Computed values

We ran MACE-MPA-0 (machine-learned potential) on Cs2TiF6 [P-3m1] and found that its average volume per atom is 20.1 Å³ per atom. In experiments on Cs2TiF6 (P-3m1), the volume is 18.59 Å³/atom (295 K, diffraction).